{"compound": "NiPdTe(001) slab", "space_group": "P4/nmm, tetragonal", "system": "spin-unpolarized", "method": "r²SCAN", "surface energy [J/m^2]": 0.5}
{"compound": "VCrGeC", "space_group": "P-3m1, trigonal", "method": "PBEsol", "E_f [eV per atom]": -0.4}
{"compound": "ordered In0.5Al0.5N", "space_group": "Pna2_1, orthorhombic", "system": "carbon interstitial", "method": "the study of a defect in HSE06 (with r2SCAN's lattice and size correction)", "depth of the defect donor level from the conduction band edge (HSE06 hybrid functional) [eV]": 0.04, "HSE06 energy separation between the deepest defect level and the nearest band edge [eV]": 1.14}
{"compound": "Bi2SnS4", "space_group": "R-3m, rhombohedral", "method": "r2SCAN+rVV10", "compression modulus [GPa]": 39}
{"compound": "CeZnGe2", "space_group": "I4/mmm, tetragonal", "method": "r²SCAN", "cell volume per atom [A^3/atom]": 21}
{"compound": "Ba2CuScO4", "space_group": "P4/mmm, tetragonal", "method": "r2SCAN+U+rVV10", "cell volume per atom [A^3/atom]": 17}
{"compound": "Au2(SeO3)2(SeO4)", "space_group": "Cmc2_1, orthorhombic", "system": "substitutional ruthenium impurity at the selenium site", "method": "r2SCAN+rVV10, against HSE06's band edges", "EC − ED [eV]": 0.89, "depth of the defect's deepest level from the nearer band edge [eV]": 0.89, "defect PL peak position [eV]": 1.43, "classical energy barrier to non-radiative capture at the defect [eV]": 1.51}
{"compound": "MgCdSe2", "space_group": "P-4m2", "method": "an optimally tuned hybrid with spin-orbit coupling", "computed electronic band gap [eV]": 3.1}
{"compound": "La2ZrO5", "space_group": "Pnma", "method": "r2SCAN+rVV10, from the elastic constants", "vL (polycrystal) [km/s]": 5.82, "S-wave velocity VS of the polycrystalline aggregate [km/s]": 3.06, "Debye characteristic temperature from elastic data [K]": 400}
{"compound": "CsCu4S3", "space_group": "P4/mmm", "method": "r²SCAN", "cell volume per atom [A^3/atom]": 19}
{"compound": "Mn2CoB2", "space_group": "P4/mbm, tetragonal", "system": "elements: metals", "method": "r²SCAN", "formation energy E_f of the most favorable swap defect between two different elements [eV]": 1.46}
{"compound": "ErAsO4", "space_group": "I41/amd", "method": "r²SCAN", "elastic shear modulus [GPa]": 65, "elastic modulus [GPa]": 170}
{"compound": "AsSe2(11-2) slab", "space_group": "C2, monoclinic", "method": "r2SCAN+D4", "remark": "may be polar", "surface energy [J/m^2]": 0.3}
{"compound": "Zn3Al2Te6", "space_group": "C2", "method": "an optimally tuned hybrid (PBE-based, with a spin-orbit correction)", "computed band gap indirectness (E_dir − Eg) from the optimally tuned hybrid [eV]": 0.10}
{"compound": "Zr2TiN", "space_group": "P63/mmc", "system": "(10-10) surface, slab: large", "method": "r²SCAN", "ΔE_ads(CO) at the r²SCAN level [eV]": -3.658}
{"compound": "AlTaO4", "space_group": "Pbcn", "method": "r²SCAN", "cell volume per atom [A^3/atom]": 10, "observed": "volume 10.06 Å³/atom (diffraction)"}